First-principles data

- lithium aluminium sulfate (P3): HSE computed direct gap Eg^dir 5.71 eV
- RbPaF6 (P-31c): HSE computed direct gap Eg^dir 6.91 eV
- BiSbBr₂ (C2/m): HSEsol computed direct gap Eg^dir 1.29 eV, crystallographic density Dx 5.88 g/cm^3
- lithium zinc nitride (Pnma): HSE computed direct gap Eg^dir 1.99 eV [expt.: LiZnN (F-43m): band gap 1.98 eV (photoacoustic spectroscopy)]
- BaLiBr₃ (R-3c): HSE computed direct gap Eg^dir 5.27 eV
- lead tungsten oxide (Cmc2₁): r2SCANh computed direct gap Eg^dir 2.79 eV, crystallographic density Dx 9.12 g/cm^3 [expt.: PbWO4 (I41/a): optical gap 4.3 eV (exciton peak from polarized reflectivity); PbWO4 (stolzite, I41/a): density 8.34 g/cm³ (single crystal, microbalance)]
- Lu₂RbAsS₂ (P-3m1): HSE computed direct gap Eg^dir 2.45 eV
- ZrSeS (P-3m1): HSE computed direct gap Eg^dir 1.45 eV